Task: estimate the SevenNet-l3i5+D3(BJ) (machine-learned potential) result for Cu$_2$N$_2$C$_2$SO in Pm (remark: doubtful: it relaxed to a cell whose proportions differ from the given one's by over 8%).
Answer: arithmetic mean of the Voigt and Reuss shear moduli 5.37 GPa, VRH Young's modulus 14.59 GPa, Poisson's ratio (Voigt–Reuss–Hill average) 0.357, polycrystalline longitudinal sound velocity 2.736 km s⁻¹, aggregate shear-wave velocity V$_S$ 1.290 km s⁻¹ and Debye temperature from elastic constants 176.8 K

Task: estimate the SevenNet-0 (machine-learned potential) result for Pd2CuAl4 in R-3m.
Answer: formation enthalpy -0.6 eV/atom

Q: What does PET-OMat-S (machine-learned potential) give for TaCoNiGa intermetallic in P4/nmm?
A: The ΔE relative to the F$\bar{4}$3m configuration is -23.09 meV atom⁻¹.

Q: What does r²SCAN give for CdMn$_2$GeO$_6$ in R3 (same cell size and shape as MgMn$_2$GeO$_6$)?
A: The net magnetization is 0.2 μ_B/atom.

Task: estimate the LDA result for HfFe$_5$ intermetallic in F$\bar{4}$3m ((001) plane strained biaxially by -2%).
Answer: E$_{strained}$ − E$_{unstrained}$ 10.07 meV atom⁻¹ and half-trace of the in-plane stress tensor (compression negative) -6.540 GPa

Q: What does r²SCAN give for the rubidium copper nickel chloride Rb$_2$CuNiCl$_6$ in P$\bar{3}$m1 (remark: doubtful)?
A: The net magnetization is 0.3 μ_B/atom.

Task: estimate the rev-vdW-DF2 result for Ga4BN4As in R3m.
Answer: D(E) averaged from about 0.2 eV below to about 0.2 eV above E$_F$ 0.117 states/eV per atom

Q: What does r²SCAN give for Fe$_5$Ga$_7$ intermetallic in I4mm (same cell size and shape as Fe$_5$Sn$_7$)?
A: The mean nearest-neighbour distance is 2.622 Å and the average distance from the Ga site to its first coordination shell is 2.886 Å.

Task: estimate the DD-RSH-CAM result for C7H7BrN2S in P-1 (at 1 GPa).
Answer: calculated band gap 5.8 eV

Task: estimate the HSE06 result for Pd$_4$AuCuSn$_4$ intermetallic in Pm.
Answer: atomic volume 19 Å³/atom

Task: estimate the MACE-MPA-0 (machine-learned potential) result for Mo$_3$RuCN in Imm2 (remark: without LO-TO splitting).
Answer: maximum zone-center phonon frequency (no LO-TO splitting) 479 cm-1

Q: What does TPSS give for the strontium magnesium phosphide SrMg$_5$P$_4$ in P$\bar{3}$m1?
A: The hole effective mass (harmonic mean over directions) is 0.336 m_0.

Q: What does PBEsol give for C40 CrSi2 in P6222?
A: The atomic volume is 12 Å³/atom.
In experiments on CrSi2 (P6222), the volume is 12.02 Å³/atom (diffraction).

Q: What does PET-OMAD-S (machine-learned potential) give for layered lithium niobite (+3% uniaxial strain parallel to [1$\bar{1}$00])?
A: The atomic volume is 10 Å³/atom.
Measurements on unstrained LiNbO2 (P63/mmc) find a volume of 9.66 Å³/atom (diffraction).

Q: What does MACE-MPA-0 (machine-learned potential) give for the cobalt aluminum germanide CoAl$_6$Ge$_2$ in P$\bar{6}$ (-4.5% uniaxial strain parallel to [11$\bar{2}$0])?
A: The E$_{strained}$ − E$_{unstrained}$ is -1.350 meV atom⁻¹ and the axial stress under uniaxial loading (tensile positive) is 0.140 GPa.

Task: estimate the LDA result for C18H10Cl2O2Se2 in P21/c.
Answer: conduction-band effective mass 2.00 m_0

Task: estimate the rev-vdW-DF2 result for In$_5$Ga$_3$Te$_4$Se$_4$ in P3m1 (external pressure of 6 GPa).
Answer: atomic volume 27 Å³/atom

Task: estimate the RPA@r2SCAN result for AlIrNiGa in F-43m (remark: doubtful: it includes the strain energy of another functional's geometry).
Answer: formation enthalpy -0.6 eV/atom

Q: What does SevenNet-0 (machine-learned potential) give for HfAl2Ga6 in P6/mmm?
A: The formation enthalpy is -0.1 eV/atom.

Q: What does mBEEF give for Y$_2$Pt$_4$ZnGa$_3$ intermetallic in P$\bar{4}$m2 (-1.2% uniaxial strain parallel to [110])?
A: The atomic volume is 18 Å³/atom.

Q: What does r²SCAN give for MgIrRuFeC in Pmmm (remark: not the ground state)?
A: The density is 9.980 g/cm3, the mean nearest-neighbour distance is 2.152 Å, the unit cell dimension a is 3.890 Å, the b-axis lattice constant is 4.058 Å, the c is 4.063 Å and the average distance from the Fe site to its 2 nearest neighbors is 1.945 Å.

Q: What does MS2 give for the barium bismuth oxide Ba$_2$Bi$_2$O$_7$ in C2/m?
A: The conduction-band effective mass is 0.62 m_0.

Q: What does r2SCAN+D3(BJ)-ATM give for TiNb$_{15}$ intermetallic in Pm$\bar{3}$m ((110) plane strained biaxially by +1.6%)?
A: The D(E) averaged from about 0.4 eV below to about 0.4 eV above E$_F$ is 1.376 states/eV per atom, the E$_{strained}$ − E$_{unstrained}$ is 3.623 meV atom⁻¹ and the half-trace of the in-plane stress tensor (compression negative) is 1.506 GPa.

Task: estimate the EAM (force field) result for Ag$_7$Al intermetallic in Fmmm.
Answer: arithmetic mean of the Voigt and Reuss shear moduli 29.83 GPa, VRH Young's modulus 81.34 GPa, Poisson's ratio (Voigt–Reuss–Hill average) 0.364, polycrystalline longitudinal sound velocity 3.815 km s⁻¹, aggregate shear-wave velocity V$_S$ 1.766 km s⁻¹ and Debye temperature from elastic constants 230.4 K